At the EAM (force field) level, AlPtNi12Cu2 (space group I4/mmm) shows an average volume per atom of 11.4 Å3/atom.
At the r2SCAN level, ZrCoBC (space group P4/nmm) shows an average volume per atom of 10.5 Å3/atom.
Experimentally, PtSi (Pnma) has a volume of 14.95 Å³/atom (diffraction). According to OFR2, MnP-type platinum silicide has an average volume per atom of 15.0 Å3/atom.
At the PBEsol level, HfZrNi2Au (space group Cmmm) shows an average volume per atom of 15.7 Å3/atom.
At the r2SCAN level, Rh3NiGa2 (space group P4/mmm) shows an average volume per atom of 13.2 Å3/atom.
According to rVV10, SbSeCl (space group C2/m) has an average volume per atom of 28.0 Å3/atom.
According to HSE06, Cu4Sn3Pb5 (space group P-43m) has an average volume per atom of 24.4 Å3/atom.
According to PBEsol, U2O2Te (space group I4/mmm) has an average volume per atom of 18.3 Å3/atom.